Compound; Space group; System; Theory; Remark; Computed band gap Eg [eV]; observed
monoclinic TiNbCN; C2/m, #12; -; hybrid DFT (HSE06); -; 0.0; -
Y3NbRu4; P4/mmm; (110) surface, 4.6 Å film; HISS; -; 0.0; -
rhombohedral La2YSc; R3m, #160; (11-20) face, 5.3 Å thick film; DFT (PBEsol); -; 0.0; -
Sc4Pd2AuGa; R-3m; (10-10) surface, 6.7 Å film; hybrid DFT (HSE06); -; 0.0; -
hexagonal zinc(II) sulfide; -; -; DD-r2SCANH; -; 3.8; band gap 3.91 eV (2H, 2 K, gap at Gamma)
monoclinic Ca3Zn2Si4; C2/m, #12; (010) face, 6.1 Å thick film; DFT (r2SCAN); -; 0.0; -
vacancy-ordered double perovskite cesium hexachlorozirconate; -; (110) face, 14.6 Å thick film; hybrid DFT (HSE06); -; 5.1; Cs2ZrCl6 (Fm-3m): optical gap 4.77 eV (nanostructure, UV-visible absorption onset)
orthorhombic Ta2WMo2; Fmm2, #42; (010) face, 6.8 Å thick film; hybrid DFT (HSE06); -; 0.0; -
orthorhombic CaNiGa2; Cmcm, #63; (001) face, 17.2 Å thick film; hybrid DFT (HSE06); -; 0.0; -
rhombohedral Hf2VS6; R-3, #148; -; r2SCAN+D3(BJ); -; 0.0; -
monoclinic IrPtGe2; P21/m, #11; (010) face, 7.4 Å thick film; hybrid DFT (HSE06); -; 0.0; -
cubic Ca2Rh6B; Fm-3m, #225; (111) face, 9.3 Å thick film; hybrid DFT (HSE06); -; 0.0; -
HCoO2; R-3m; (10-10) surface, 6.6 Å film; r2SCAN+rVV10; -; 0.0; -
tetragonal MgTi2Pt2; P4/mbm, #127; (100) face, 3.8 Å thick film; optB88-vdW; -; 0.0; -
CaHfS3; Pnma; (100) surface, 13.9 Å film; hybrid DFT (HSE06); -; 2.8; -
trigonal nickel diselenide; P-3m1, #164; two-dimensional structure, 5 monolayers; PBEsol+DMFT; -; 0.0; -
Zr3FeN; Cmcm; (110) surface, 6.2 Å film; hybrid DFT (HSE06); -; 0.0; -
Y3NiGa3Sn2; P-62m; -; HSE03; -; 0.0; -
monoclinic InGaTe3; C2, #5; (100) face, 19.1 Å thick film; HISS+SOC; doubtful: the cell's symmetry or starting geometry may have kept it from a lower structure; 1.2; -
orthorhombic Nb2CoSi2; Immm, #71; -; hybrid DFT (HSE06); -; 0.0; -
orthorhombic Y3RhPd2InSn2; Amm2, #38; (110) face, 3.6 Å thick film; DFT (PBEsol); -; 0.0; -
tetragonal NbW5Mo4; P4/mmm, #123; (110) face, 8.9 Å thick film; HISS; -; 0.0; -
Sc2PdCu2; -; film with its surfaces parallel to the (110) planes, film thickness ~12 Å, plane indexed on the ordered lattice, Au replacing the outermost Cu atoms; HSE12; -; 0.0; -
Mg4La2PtPd; Amm2; (010) surface, 8.5 Å film; r2SCAN+D3(BJ)+SOC; -; 0.0; -